Within Stillinger-Weber (force field), Cd2Se3Zn (space group P3m1, no. 156) (-3% [0001] uniaxial strain) is found to have a volume of 25.5 Å³ per atom.

Al3Hf2Mn2 (space group P6/mmm, no. 191) was studied in PET-OMat-S (machine-learned potential) (remark: not the ground state), where its volume equals 16.3 Å³ per atom.

Within PET-OMAD-S (machine-learned potential), CuGaInNaTe4 (space group I-4, no. 82) is found to have a volume of 31.6 Å³ per atom.

Within DFT-r2SCAN, AlGaN3Sc (space group Imm2, no. 44) (pressure: 2.5 GPa) is found to have a volume of 9.6 Å³ per atom.

HgPb2Se6Sn3 (space group Cm, no. 8) was studied in DFT-PBEsol, where its volume equals 26.4 Å³ per atom.

Within rVV10, GeSbSe3 (space group R-3, no. 148) (-0.5% [1-100] uniaxial strain) is found to have a volume of 27.6 Å³ per atom.

Within r2SCAN+D3(BJ), Hf2PtSe3Te3 (space group Cm) (-1% uniaxial strain along [010]) is found to have a volume of 26.7 Å³ per atom.

As measured, PtTe (P63/mmc) has a volume of 19.93 Å³/atom (diffraction). Within DFT-PBEsol, PtTe (space group R3m) is found to have a volume of 22.1 Å³ per atom.

Within DFT-r2SCAN, C6MoNb2TaTi2 (space group C2, no. 5) is found to have a volume of 10.7 Å³ per atom.

β-Ge3N4 (space group P6_3/m, no. 176) (pressure: 5 GPa) was studied in DFT-r2SCAN, where its volume equals 12.0 Å³ per atom.

Within SOGGA, Zr3IrCoNiAl3 (space group P-6) is found to have a volume of 15.9 Å³ per atom.

Within vdW-DF3-opt1, Ag3Ga (space group Pm-3m, no. 221) (+1.6% (111) biaxial strain) is found to have a volume of 16.9 Å³ per atom.

BeBr3ClCu2 (space group Cm, no. 8) was studied in BEEF-vdW, where its volume equals 24.6 Å³ per atom.

Within MS1, AuGaMg2Se4 (space group I-42m, no. 121) (pressure: 4 GPa) is found to have a volume of 23.8 Å³ per atom.

Within HSE06+D3, Ca4ClF3At4 (space group I-42m) is found to have a volume of 27.9 Å³ per atom.

AcHgO6I (space group P312) was studied in rVV10, where its volume equals 16.2 Å³ per atom.

Nb2Ta3W (space group Cmmm, no. 65) was studied in r2SCAN+SOC, where its volume equals 17.6 Å³ per atom.

ordered Cd0.4Hg0.6S0.2Te0.8 (space group R3m, no. 160) was studied in PET-MAD-S 1.6+D3(BJ) (machine-learned potential), where its volume equals 32.7 Å³ per atom.

As2SeTe2 (space group Immm, no. 71) was studied in DFT-PBEsol, where its volume equals 25.5 Å³ per atom.

LuZr3 (space group P4/mmm, no. 123) was studied in r2SCAN+SOC, where its volume equals 24.6 Å³ per atom.

Be4CsP3 (space group P4/mmm, no. 123) was studied in DFT-r2SCAN, where its volume equals 17.1 Å³ per atom.

Within PET-OMAD-S (machine-learned potential), B6As (space group R-3m) is found to have a volume of 9.2 Å³ per atom.

Within MS-B86bl, SrCuSi (space group P4/nmm) is found to have a volume of 22.0 Å³ per atom.

BaMn2Sb2 (space group I4/mmm, no. 139) was studied in DFT-PBEsol (remark: not the ground state), where its volume equals 24.7 Å³ per atom.